First-principles data

hybrid DFT (HSE06) gives the (11-20) surface of MgHg3ZnTe5 [R3m] (6.8 Å film) a VBM depth below vacuum of 5.5 eV. DFT (r2SCAN) predicts that the (100) face of Fe₂LuSi₂ [I4/mmm, tetragonal] (film thickness 3.9 Å) (remark: doubtful) has a vacuum work function of 4.4 eV. PET-MAD-S 1.6+D3(BJ) (machine-learned potential) gives BrI₃Mg₂ [Pm, monoclinic] a formation energy of -1.6 eV per atom. DFT (r2SCAN) gives the (100) face of GeIrMg [P4/nmm, tetragonal] (film thickness 12.2 Å) an E_surf of 1.3 J/m2. hybrid DFT (HSE06) gives the (010) face of BaCo₂Ga₅ [Immm, orthorhombic] (film thickness 17.2 Å) a vacuum work function of 3.6 eV. PET-OMat-S (machine-learned potential) gives Al₃MoTi₂ [Cmmm, orthorhombic] a lowest zone-centre optic mode frequency (negative when imaginary) of 183.8 1/cm. hybrid DFT (HSE06) gives neutral V_Ni in CuNi₂Sb [Fm3̄m, cubic] (supercell of 32 atoms) a DOS near E_F (about ±0.4 eV) of 0.348 states/eV per atom. hybrid DFT (HSE06) predicts that the (11-20) surface of CsLiTlBi [R3m] (4.9 Å film) has an E_surf of 0.2 J/m2. SevenNet-l3i5+D3(BJ) (machine-learned potential) gives Cd substituting for As in β-As2Te3 [R-3m] (1 in 14) a substitution energy of -0.6 eV. DFT (r2SCAN) gives the (100) surface of Ti2Pt3Zn [C2/m] (12.3 Å film) a vacuum work function of 4.1 eV. v2-sregTM predicts that h-Al₂Ti has a DOS near E_F (about ±0.4 eV) of 0.469 states/eV per atom. hybrid DFT (HSE06) gives Cd_Mg (next to 12 Cu and 4 Mg) in Cu₈Mg₃Sr [P3m1, trigonal] (substitution level 1/9) a DOS near E_F (about ±0.4 eV) of 0.279 states/eV per atom. SevenNet-0 (machine-learned potential) predicts that Ba₂InPt₄Sn [P3̄m1, trigonal] has a B_0 of 70 GPa. DFT-PBEsol predicts that MnSb2O6 [P-31m] (remark: doubtful) has a theoretical max. energy gap near E_F of 0.398 eV. In experiments on MnSb2O6 (P321), the band gap is 1.78 eV (nanostructure, photoacoustic spectroscopy). r2SCAN+D3(BJ)-ATM predicts that the (110) face of Cu₂Ge₃O₈ [C2/m, monoclinic] (film thickness 9.7 Å) (remark: not the ground state) has a magnetization M of 0.2 μB/atom. DFT (r2SCAN) gives Zr3GeO8 [I-42m] an a-axis lattice constant of 5.019 Å and a c-axis lattice parameter of 10.49 Å. When it is measured, a = 5.005, c = 10.452 Å (diffraction). hybrid DFT (HSE06) gives the (111) surface of UN2 [Fm-3m] (15.1 Å film) a theoretical E_gap of 1.5 eV. SevenNet-0 (machine-learned potential) gives Au3Ag5 [I-4m2] a lowest zone-centre optic mode frequency (negative when imaginary) of 47.38 1/cm. PET-OMat-S (machine-learned potential) predicts that Ir₂SiSr₂ [C2/c, monoclinic] (remark: without LO-TO splitting) has a highest optical phonon frequency at Γ of 395 1/cm. SCAN+rVV10 gives the (101) face of scheelite-type BiF₄Li (film thickness 4.8 Å) an E_vac − E_CBM of 2.0 eV. DFT-PBEsol predicts that NbPd [P4/mmm, tetragonal] (remark: without LO-TO splitting) has a highest optical phonon frequency at Γ of 206 1/cm. HISS predicts that Nb₅Si₃ [I4/mcm, tetragonal] has a DOS near E_F (about ±0.4 eV) of 0.292 states/eV per atom. r2SCAN+SOC gives Al₂Cu₂Pt [P3m1, trigonal] a DOS near E_F (about ±0.4 eV) of 0.316 states/eV per atom. DFT-PBEsol gives neutral V_Sn in MoSnTi [I4/mmm, tetragonal] (30-atom host supercell, chemical potentials taken from the elemental phases) a formation energy of 1.9 eV. AM05 predicts that the (100) face of Mo₃V₃W₂ [Immm, orthorhombic] (film thickness 4.6 Å) has a vacuum work function of 3.5 eV. DFT (LDA) predicts that Ni2Pd3AuZn6 [I4mm] (remark: doubtful: it includes the strain energy of another functional's geometry) has a ΔH_mix relative to NiAu₂Zn₃ (P4/mmm) and NiPd₂Zn₃ (P4/mmm) of -5.157 meV per atom. MS0 gives Ag₂In₂SeTe₃ [C2, monoclinic] a formation energy of -0.3 eV per atom. DFT-PBEsol gives the (100) face of As₂Ba₂Mn₃O₂ [I4/mmm, tetragonal] (film thickness 7.8 Å) (remark: not the ground state) a magnetization M of 1.0 μB/atom. hybrid DFT (HSE06) gives C₃Ge₄Si [I4̄2m, tetragonal] (remark: doubtful: it includes the strain energy of another functional's geometry) a ΔH_mix relative to Si₅C₃ (I4̄2m) and Ge₅C₃ (I4̄2m) of 65.79 meV per atom. hybrid DFT (HSE06) gives Cd₂PbSe₃ [C2/c, monoclinic] a theoretical max. energy gap near E_F of 0.487 eV and a theoretical energy separation between the highest filled and lowest empty states of 0.487 eV. DFT-PBEsol gives BaBi₂In₃ [C2/m, monoclinic] (remark: without LO-TO splitting) a highest optical phonon frequency at Γ of 137 1/cm. r2SCAN+rVV10 predicts that Ru_Rh in face-centered cubic Rh (substitution level 1/27) has a DOS near E_F (about ±0.4 eV) of 1.276 states/eV per atom.